Calculated properties

Q: What does TM give for tetragonal LaNiRhSn2 (P4/nmm, tetragonal)?
A: The cell volume per atom is 20.4 Å³/atom.

Q: What does r2SCAN give for trigonal BaCd2P2 (P-3m1, trigonal) (+3% (11-20) biaxial strain)?
A: The theoretical direct band gap is 0.899 eV.
In experiments on unstrained BaCd2P2 (P-3m1), the band gap is 1.46 eV (powder, photoluminescence).

Q: What does r2SCAN give for AlGeTaO6 (P42nm)?
A: The theoretical density is 6.958 g/cm3, the mean NN distance is 1.905 Å, the a-axis lattice constant is 4.521 Å, the cell length c is 8.793 Å and the average distance from the Al site to its 6 nearest neighbors is 1.917 Å.

Task: estimate the GAM result for CrPd6In (P4/mmm) (+1% uniaxial strain along [100]).
Answer: theoretical VBM–CBM gap 0.00 eV